## K6ZnTe4 (P63mc), (0001) biaxial strain, ε = +2%
GLLB-SC results
hole mass (harmonic mean over directions): 1.046 m_e

## NbMoS4, two-dimensional structure, uniaxially strained in-plane by +2%, normal to a shortest lattice vector
PW91 results
work function: 6.10 eV

## IrCu (P-6m2), -2.25% uniaxial strain along [1-100], other dimensions held
DFT (PBEsol) results
lowest optical phonon at the zone centre (negative if imaginary): 108.6 cm⁻¹

## InGaSe3 (P63/mmc)
PET-OMAD-S (machine-learned potential) results
bulk modulus: 61 GPa

## K2PtC2 (P-3m1)
DFT (PBE) results
lattice constant a: 5.188 Å
lattice constant c: 5.224 Å
density: 4.055 g/cm³
mean distance to the nearest neighbour: 2.122 Å
shortest distance from Pt to its first shell of neighbours: 1.974 Å
longest distance from Pt to its first shell of neighbours: 1.974 Å
experimental value: a = 5.123 Å (298 K, neutron powder diffraction)

## FeBr2, two-dimensional structure, under an in-plane biaxial strain of +2%
LDA (VWN) results
magnetic moment: 1.33 μB per atom

## HfTeSe2, two-dimensional structure
r2SCAN meta-GGA results
density of states within about 0.2 eV of the Fermi level: 0.059 states/eV per atom

## Mo4SSe7 (Pm), (001) biaxial strain, ε = -0.75%
GFN1-xTB (tight binding) results
remark: doubtful: it relaxed to a cell whose proportions differ from the given one's by over 8%
hole mass (harmonic mean over directions): 1.278 m_e
energy relative to the unstrained cell: 1.081 meV/atom
mean in-plane stress, positive in tension: -1.177 GPa

## TlScZr2O6 (Amm2)
DFT (PBEsol) results
volume: 19.1 Å³ per atom

## Ca2MgPdZn (Imm2)
DFT-LDA results
density of states within about 0.2 eV of the Fermi level: 0.593 states/eV per atom

## CrMnTe2 (Imm2)
DFT-LDA results
density of states within about 0.2 eV of the Fermi level: 0.727 states/eV per atom
spin polarisation near the Fermi level: 1.62 %
largest spin moment on one atom: 3.628 μB

## Sc2LuAlO6 (P-6m2), [0001] axis strained uniaxially by -3%
PET-OMat-S (machine-learned potential) results
volume: 12.0 Å³ per atom

## ε-InSe (P-6m2)
optB88-vdW results
volume: 30.8 Å³ per atom

## In2GaAl3N6 (Cm), +1.5% (001) biaxial strain, out-of-plane dimension fixed
DFT (PBEsol) results
electron effective mass: 0.19 electron masses

## petedunnite (CaZnSi2O6) (C2/c)
DFT (PBEsol) results
electron effective mass: 0.40 electron masses

## TiTa2NbCo8 (R3m), [0001] axis strained uniaxially by +1.6%
DFT (PBE) results
density of states within about 0.4 eV of the Fermi level: 1.415 states/eV per atom
spin polarisation near the Fermi level: -11.04 %
largest spin moment on one atom: 0.366 μB